Computed values

Calculations on K2SCl6 in #225 with PBEsol yield a lowest Γ-point phonon frequency excluding acoustic modes (imaginary reported as negative) of 15.72 1/cm, an average ε∞ of 3.898, a long-wavelength refractive index n∞ averaged over polarisation directions of 1.974 and an optical anisotropy Δn (ne − no) of 0.000.

Calculations on BeHg3S4 in #215 with rSCAN yield a computed VBM–CBM gap of 0.71 eV.

Calculations on La2PtNiZn4 in #38 with SevenNet-l3i5 (machine-learned potential) yield a Hill shear modulus of 17.52 GPa, a polycrystalline Young's modulus (Hill) of 48.71 GPa, a Poisson's ratio from the Hill-averaged bulk and shear moduli of 0.390, a longitudinal sound speed in the polycrystalline material of 3.434 km s⁻¹, an aggregate shear-wave velocity VS of 1.457 km s⁻¹ and a Debye temperature from elastic wave velocities of 180.8 K.

Calculations on CrB-type YGe in #63 with LDA yield a density of states N(E) averaged over approximately EF ± 0.2 eV of 0.524 states/eV per atom and a mean carrier speed at the Fermi energy of 4.431 10⁵ m/s.

With vdW-DF-cx, we obtain for LaGaSi in #12 (remark: doubtful: it includes the strain energy of another functional's geometry) an E_f of -0.64 eV/atom.

Calculations on GaBiIn2S6 in Cm with HSE06+D3(BJ) yield an E_f of -0.67 eV/atom.

With r2SCAN, we obtain for CrC in #225 a magnetic moment of 0.94 μB per atom.

Calculations on Sc2InN3 in Immm (+3% uniaxial strain along [100]) with r2SCANh yield a computed Eg (direct) of 2.736 eV.

Calculations on NiCuAl2 in P-6m2 with SOGGA11 (remark: without LO-TO splitting) yield a top zone-centre optical mode of 319 1/cm.

With r2SCAN, we obtain for BaAg2SiTe4 in I222 a V/N of 32.6 Å^3/atom.

With PBEsol, we obtain for SrNb2Se6 in #12 a lowest Γ-point phonon frequency excluding acoustic modes (imaginary reported as negative) of 27.27 1/cm.

With AM05, we obtain for ilmenite-type MgTiO3 a V/N of 10.2 Å^3/atom. Experimentally, MgTiO3 (R-3) has a volume of 10.26 Å³/atom (diffraction).

Calculations on NaZnCdGaO4 in #82 with WC (remark: doubtful: it relaxed to a cell whose proportions differ from the given one's by over 8%) yield an E_f of -1.61 eV/atom.

Calculations on wurtzite CdSe (shear strain of +1.12% between the [1-100] and [0001] directions) with bond-order (force field) yield a strain energy per atom of 0.142 meV/atom and a shearing stress (τ) of 0.188 GPa.

With LDA, we obtain for Ba2HfS2Se2 in #139 (remark: doubtful) a hole effective mass mh* harmonically averaged over directions of 0.779 mₑ.

With r2SCAN, we obtain for ZrPd3Au2 in #65 a V/N of 16.5 Å^3/atom.